Simulation summary

Task: estimate the HSE06 result for Li$_{2}$Si$_{3}$B$_{2}$O$_{10}$ (space group Fdd2).
Answer: calculated E$_{gap}$ 7.98 eV

Q: What does HSE06 give for ScAlN2 (space group P3m1)?
A: The calculated E$_{gap}$ is 4.08 eV.

Task: estimate the HSE06 result for YP12I3 (space group P-1).
Answer: calculated E$_{gap}$ 1.09 eV

Task: estimate the G0W0 with spin-orbit coupling result for CsBiO$_{2}$ (cesium bismuth oxide) (space group C2/c).
Answer: calculated E$_{gap}$ 3.96 eV

Task: estimate the r2SCAN result for Y2H3O (space group P-4m2).
Answer: calculated E$_{gap}$ 0.00 eV

Q: What does DD-RSH-CAM with spin-orbit coupling give for NaAsSe$_{2}$ (space group Pm)?
A: The calculated E$_{gap}$ is 0.63 eV.
In experiments on NaAsSe2 (Pc), the band gap is 1.75 eV (powder, optical absorption edge).

Q: What does HSE06 give for Au$_{3}$NbTe$_{4}$ (gold niobium telluride) (space group P$\bar{4}$3m)?
A: The calculated E$_{gap}$ is 1.61 eV.

Task: estimate the r2SCAN result for SmThN$_{2}$Br (space group P3m1) (remark: 4f levels left out).
Answer: calculated E$_{gap}$ 1.90 eV

Task: estimate the r2SCAN result for Nd3Y(BO3)4 (space group Pm) (remark: 4f levels left out).
Answer: calculated E$_{gap}$ 5.21 eV

Task: estimate the HSE06 result for phenakite-type FLiBe.
Answer: calculated E$_{gap}$ 10.10 eV

Q: What does HSE06 give for LuScS$_{3}$ (lutetium scandium sulfide) (space group R3c)?
A: The calculated E$_{gap}$ is 2.95 eV.

Q: What does HSE06 give for RbCuO$_{2}$ (rubidium copper oxide) (space group Cmcm)?
A: The calculated E$_{gap}$ is 3.04 eV.

Q: What does GW (G0W0@r²SCAN) give for KF3 (space group R-3m) (start: r²SCAN)?
A: The calculated E$_{gap}$ is 6.84 eV.

Task: estimate the r²SCAN+rVV10 result for K$_{2}$TlTe$_{6}$ (potassium thallium telluride) (space group I4/mmm).
Answer: calculated E$_{gap}$ 0.00 eV

Task: estimate the DD-r²SCANH with spin-orbit coupling result for LiAcSbH (space group P3m1).
Answer: calculated E$_{gap}$ 2.12 eV

Task: estimate the HSE06+D3 result for K$_{2}$CaGe$_{2}$Te$_{2}$O$_{12}$ (space group C2/m).
Answer: calculated E$_{gap}$ 2.71 eV

Task: estimate the r2SCAN result for intermetallic K$_{14}$Cd$_{9}$Tl$_{21}$ (space group P$\bar{6}$2m).
Answer: calculated E$_{gap}$ 0.00 eV

Q: What does HSE06 give for calcite-type barium carbonate?
A: The calculated E$_{gap}$ is 6.08 eV.

Q: What does r2SCAN give for CaYSe2 (space group P4/mmm)?
A: The calculated E$_{gap}$ is 0.00 eV.

Task: estimate the r2SCAN result for Na$_{4}$Ti$_{3}$OsO$_{12}$ (sodium titanium osmium oxide) (space group Pc).
Answer: calculated E$_{gap}$ 0.88 eV

Task: estimate the GW (G0W0@r²SCAN) result for CaLa$_{3}$ON$_{3}$ (space group I$\bar{4}$3m).
Answer: calculated E$_{gap}$ 1.32 eV

Q: What does r2SCAN give for CuSc$_{3}$SiS$_{7}$ (space group P6$_{3}$)?
A: The calculated E$_{gap}$ is 1.88 eV.

Q: What does r²SCAN+rVV10 give for CaSnS$_{2}$ (calcium tin sulfide) (space group R$\bar{3}$m)?
A: The calculated E$_{gap}$ is 1.49 eV.

Q: What does r2SCAN give for Sc2Mg (space group I4/mmm)?
A: The calculated E$_{gap}$ is 0.00 eV.